First-principles data

When HfTi7Si7Ge (Pm) (at 1.5 GPa) is calculated with DFT-PBE, the theoretical band gap is 0.0 eV.
When O2Sn (#9) is calculated with PBE0@PBE, the theoretical band gap is 4.5 eV. When O2Sn (P42/mnm) is measured, the band gap is 3.6 eV (n-type).
We ran r2SCAN+rVV10 on BaO6SrZr2 (#123) (shear strain of +1.8% between the [100] and [001] directions) and found that its theoretical band gap is 3.7 eV.
We ran r2SCAN+rVV10 on MnO2 (#102) and found that its theoretical band gap is 1.0 eV. In experiments on MnO2 (phase not stated), the band gap is 0.25 eV.
We ran HSE06@PBE on β-cristobalite O2Si (#122) (P = 7.5 GPa) and found that its theoretical band gap is 8.2 eV. When O2Si (amorphous) at ambient pressure is measured, the band gap is 8.9 eV (approximate).
When MnMoN2 (#187) ((11-20) plane strained biaxially by +1%) is calculated with HSEsol, the theoretical band gap is 0.0 eV.
When beta-Ge2Hg3K2S8 (uniaxial [100] strain of -1.5%) is calculated with HSE06@PBE, the theoretical band gap is 2.4 eV. In the lab, unstrained Ge2Hg3K2S8 (C2) shows a band gap of 2.7 eV.
We ran DFT-HSE06 on 1T-HfS2 and found that its theoretical band gap is 1.8 eV. In the lab, it shows a band gap of 1.96 eV (1T octahedral layered).
We ran DFT-HSE06 on ordered CdSe0.5Te0.5 (#164) and found that its theoretical band gap is 0.0 eV.
We ran DFT-PBEsol on LuYAl2O6 (P4/mmm) (at 4 GPa) and found that its theoretical band gap is 2.9 eV.
When Ti3Rh5 (Pbam) (+3.38% shear strain between [100] and [001]) is calculated with DFT (LDA), the theoretical band gap is 0.0 eV.
We ran LAK on CoNiRuSi6 (#44) and found that its theoretical band gap is 0.0 eV.
We ran B3LYP on AlBGa2P4 (#8) and found that its theoretical band gap is 2.4 eV.
When Hg6SeTe5 (P3m1) (+3.6% shear strain between [1-100] and [0001]) is calculated with DFT (LDA), the theoretical band gap is 0.0 eV.
When phenacite-type Ge3N4 ((0001) plane strained biaxially by -1%) is calculated with PBE0@PBE, the theoretical band gap is 4.2 eV.
We ran HSE06@PBE on orthorhombic Ca2Ge (under biaxial strain of -1.5% in the (001) plane, other dimensions fixed) and found that its theoretical band gap is 0.8 eV.
We ran HSE06@PBE on CsF4Ga (#119) and found that its theoretical band gap is 7.9 eV.
We ran PBE+D3(BJ) on ordered AuBr0.5I0.5 (#38) ((010) plane strained biaxially by -1%) and found that its theoretical band gap is 0.0 eV.
We ran r2SCAN+D3(BJ) on AsI3 (#148) (P = 4 GPa) and found that its theoretical band gap is 1.9 eV. Experiment gives AsI3 (R-3) at ambient pressure a band gap of 2.31 eV (90 K, indirect, optical absorption).
We ran GFN1-xTB (tight binding) on Si5C7 (Cm) and found that its theoretical band gap is 0.0 eV.
When Ge2NiPd2Pt (#115) is calculated with DFT-PBEsol, the theoretical band gap is 0.0 eV.
We ran DFT (LDA) on CoNiSi2 (Pmm2) (+1.5% shear strain between [001] and [010]) and found that its theoretical band gap is 0.0 eV.
When fluorite-type F2Mg (#225) is calculated with PBE0, the theoretical band gap is 9.5 eV. In experiments on F2Mg (P42/mnm), the optical gap is 11.8 eV (single crystal).
We ran PBEsol+D3(BJ) on Ag2Ga2Se3Te (#156) and found that its theoretical band gap is 0.0 eV.
When O2Ti (#154) is calculated with DFT-HSE06, the theoretical band gap is 5.0 eV. When O2Ti (anatase, I41/amd) is measured, the band gap is 3.2 eV.
When Mo2TaTi (#44) ((100) plane strained biaxially by +2%) is calculated with DFT-PBEsol, the theoretical band gap is 0.0 eV.
We ran HSE06@PBE on CdMgSe4Zn2 (#6) and found that its theoretical band gap is 2.1 eV.
We ran WC on Co2Rh (I4/mcm) and found that its theoretical band gap is 0.0 eV.
When AgBr2K (#164) (P = 2 GPa) is calculated with DFT-PBEsol, the theoretical band gap is 2.2 eV.
We ran PBE0@PBE on Al2O5Zr (#63) and found that its theoretical band gap is 7.5 eV.
When AlIn5P6 (#115) is calculated with DFT-HSE06, the theoretical band gap is 1.8 eV.
When GeHfO4 (#12) is calculated with rSCAN, the theoretical band gap is 4.2 eV.